Computed values

Within r²SCAN, the (101) surface of PbThTe3 (Fddd) is found to have a surface energy of 0.28 J m⁻².

In8Zn2Ag7Eu2 (C2/m, monoclinic) was studied in r²SCAN, where its computed band gap equals 0.00 eV.

Within optB86b-vdW, Y4As3 (R-3m, rhombohedral) is found to have a net magnetization of 0.00 μB/atom.

Within r²SCAN, CaLa2Si2S2 (R-3m) is found to have a bulk modulus B0 of 73 GPa.

Ta2SnO6 (Pnma, orthorhombic) was studied in MPB, on r2SCAN with the gap of HSE06, where its min. pitch of two adjacent waveguides operating at 532 nm equals 665 nm.

Li2ZnAl2C5N10 (C222, orthorhombic) was studied in B3LYP, where its ΔHf equals -0.52 eV per atom.

HfScN2 (P4/mmm, tetragonal) was studied in r²SCAN, where its phonon-limited resistivity at 300 K along the most conductive direction (r2SCAN) equals 9.57 μΩ cm, its ratio of the largest to the smallest principal resistivity calculated with r2SCAN equals 1.07, its phonon-limited resistivity at 77 K from the Ziman formula (r2SCAN) equals 0.77 μΩ cm, its phonon-limited temperature coefficient of resistivity α (r2SCAN, 300 K) equals 0.472 % per K, its Drude momentum relaxation time at T = 300 K calculated with r²SCAN equals 10.3 fs and its unscreened plasma frequency ωp from the r²SCAN functional equals 6.89 eV.

The (10-12) surface of ZrTa3NbN6 (P6322) was studied in r²SCAN, where its work function equals 3.39 eV.

Within PBEsol, WTaHfB2 (P4/mbm, tetragonal) is found to have a modulus of rigidity (G) of 191 GPa and a Young modulus of 463 GPa.

Within r2SCAN+rVV10, CdHgAs2P2 (C2221, orthorhombic) is found to have a net magnetization of 0.00 μB/atom.

Within r2SCAN+rVV10, Na2S3 (C2/c, monoclinic) is found to have a calculated density of 2.24 g/cm³, an E_compound − E_competing phases of 3 meV atom⁻¹ and a cohesive energy Ec of 3.13 eV per atom.

Ti7GaC8 (Fm-3m) was studied in r²SCAN, where its volume per atom equals 10.2 A^3/atom.

Within r²SCAN, Ti3CN2 (C2/m, monoclinic) is found to have a bulk resistivity at room temperature of 16.3 μΩ cm.

Within r2SCAN+U, V6PtBa10O24 (P-3, trigonal) is found to have a calculated density of 5.01 g/cm³ and an E_compound − E_competing phases of 25 meV atom⁻¹.

Within HSE06, CdGaAsS (R3m) is found to have a ΔHf of -0.60 eV per atom.

Within r²SCAN, GaIn8Ag3 (Pm-3m, cubic) is found to have a volume per atom of 24.3 A^3/atom.

the (110) TiMgON surface (P4/mmm, tetragonal) was studied in r²SCAN, where its work function equals 2.12 eV.

Within r²SCAN, Nb3TeIBr3Cl3 (P3m1, trigonal) is found to have a r2SCAN electronic dielectric constant of 6.13.

Within r2SCANh, TaLiO3 (Pnma, orthorhombic) is found to have a ΔHf of -2.85 eV per atom. In experiments on TaLiO3 (rhombohedral, R3c), the formation enthalpy is -1416 kJ/mol (powder, 298 K, oxide melt solution calorimetry with thermochemical cycle).

Within r2SCAN, static, by perturbation theory, Ti4BeZn3Cs8O16 (I-4, tetragonal) is found to have a maximum co-polarised NLO coefficient d in the static limit of 6.13 pm/V and a static Kurtz–Perry effective NLO coefficient dKP of 4.49 pm/V.

InNaS2 (R-3m, rhombohedral) was studied in r²SCAN, where its ε∞ equals 5.34, its frequency of the lowest-lying optical mode equals 124 1/cm, its maximum zone-center phonon frequency with LO-TO splitting equals 316 1/cm, its largest principal refractive index equals 2.41 and its average Born effective charge of In equals 3.24 e.

CaAl4As4 (P-3m1) was studied in r²SCAN, where its net magnetization equals 0.00 μB/atom.

Within HSE06, TaCsB2O6 (Pmn21, orthorhombic) is found to have a computed band gap of 4.97 eV.

Within AMSET (on HSE06's bands), BiSbSe3 (Pnma, orthorhombic) is found to have an electron drift mobility in the photodiode of 47.5 cm² V⁻¹ s⁻¹ and a μh (photodiode) of 7.9 cm² V⁻¹ s⁻¹.